First-principles data

DFT (PBE) gives ordered NaBr0.25Cl0.75 (Pm-3m) a compression modulus of 23 GPa.
PW91 predicts that Si2GeC (P-4m2) has a volume per atom of 15.4 A^3/atom.
DFT (PBE) predicts that a (010)-oriented film of Ta2O5 (ca. 13 Å thick) has an electron affinity of 4.46 eV.
PET-OMat-S (machine-learned potential) predicts that a Ni substitutional on Rh in CuAl2-type Zr2Rh (1 out of 8) has a ΔE_sub of 0.63 eV.
r2SCAN meta-GGA gives the (010) surface of Ti2SiGe (C2/m) (7.3 Å film) a mean density of states in a window of roughly ±0.2 eV centred on EF of 0.678 states/eV per atom.
SCAN predicts that β-CoAl has a calculated energy gap of 0.00 eV. In experiments on CoAl (Pm-3m), the band gap is 0 eV (metallic, no gap).
DFT (PBE) predicts that C15 ZrZn2 (Fd-3m) has an a of 7.401 Å. In the lab, ZrZn2 (Fd-3m) shows a = 7.381 Å (MgCu2 type).
DFT (PBEsol) predicts that the (11-20) GeS surface (R3m) (slab thickness = 15.0 Å) has an ionisation energy of 4.79 eV. When GeS (orthorhombic layered, Pnma) is measured, the ionisation energy is 5.74 eV (XPS).
HSE06@PBE predicts that a sheet of 4H-CdI2 (P63mc) (3 layers) has a calculated lowest direct bandgap of 3.278 eV. Experimentally, CdI2 (P63mc) has a smallest direct gap of 3.8 eV (at an unstated temperature, by optical reflectivity, on a single crystal).
DFT-LDA gives InN a volume per atom of 15.0 A^3/atom. Measurements on InN (P63mc) find a volume of 15.39 Å³/atom (diffraction).
DFT (PBEsol) predicts that the (001) Cu2MnSn surface (Cmcm) (slab thickness = 6.5 Å) has a work function Φ of 4.46 eV.
DFT-LDA predicts that neutral Cu at an interstitial site in Li2Se (Immm) (biaxially strained by +0.5% in the (110) plane, supercell of 24 atoms, lithium-rich) (remark: doubtful: it includes the strain energy of another functional's geometry) has a defect formation enthalpy ΔHf of 2.40 eV.
MACE-MPA-0 (machine-learned potential) predicts that the (110) surface of VMn (Pm-3m) (10.2 Å film) has a specific surface energy of 2.66 J m-2.
PBE+D4 predicts that a neutral vacant Al site (site 1 of 4) in GaAl2AsSb2 (P1) (24-atom supercell, referenced to the pure elements) (remark: doubtful: it includes the strain energy of another functional's geometry) has a defect formation enthalpy ΔHf of 2.22 eV.
RPBE+D3 predicts that a sheet of Sn2SiGeSe8 (remark: doubtful: it includes the strain energy of another functional's geometry) has a mixing energy relative to isostructural SnGeSe4 and SnSiSe4 sheets of -0.045 meV/atom.
PBE0@PBE predicts that a neutral vacant Te site in 2H-WTe2 (P63/mmc) (24-atom supercell) has a calculated largest energy gap near the Fermi level of 1.307 eV and a calculated highest occupied to lowest unoccupied eigenvalue gap of 1.307 eV. When WTe2 (6-layer polytype, Pmn21) is measured, the band gap is 0.03 eV (film, doped, 2 layers, 10 K, ARPES).
DFT (PBEsol) gives a Ti substitutional on Y in YNbO4 (P2/c) (1 out of 4) a M_tot per cell of 1 Bohr magnetons.
r2SCAN meta-GGA predicts that the (10-10) surface of H4NF (P63mc) (3.8 Å film) has a specific surface energy of 0.18 J m-2.
DFT (PBE) gives an ultrathin sheet of SnGePI an ionisation energy of 5.10 eV.
revPBE+D3(BJ) predicts that the (11-20) InBP2 surface (R3m) (slab thickness = 7.4 Å) has an ionisation energy of 4.92 eV.
r2SCAN meta-GGA gives a neutral Hf-on-Pb antisite in Pb2HfTiO6 (Amm2) (30-atom supercell, referenced to the pure elements) (remark: doubtful: it includes the strain energy of another functional's geometry) a defect formation enthalpy ΔHf of -1.94 eV.
DFT (PBEsol) predicts that the (11-20) surface of TaNbC2 (P-6m2) (7.4 Å film) has a specific surface energy of 2.53 J m-2.
PBE+D3(BJ) predicts that the (100) rutile GeO2 surface (slab thickness = 11.1 Å) has an ionisation energy of 8.14 eV.
DFT (PBEsol) predicts that an Al substitutional on Si (site 1 of 2) in alpha-Si3N4 (1 out of 12) has an a of 7.833 Å, a unit-cell parameter c of 5.639 Å, an avg. dopant–NN distance (4 neighbors) of 1.839 Å and a change in cell volume per atom of 1.554 %.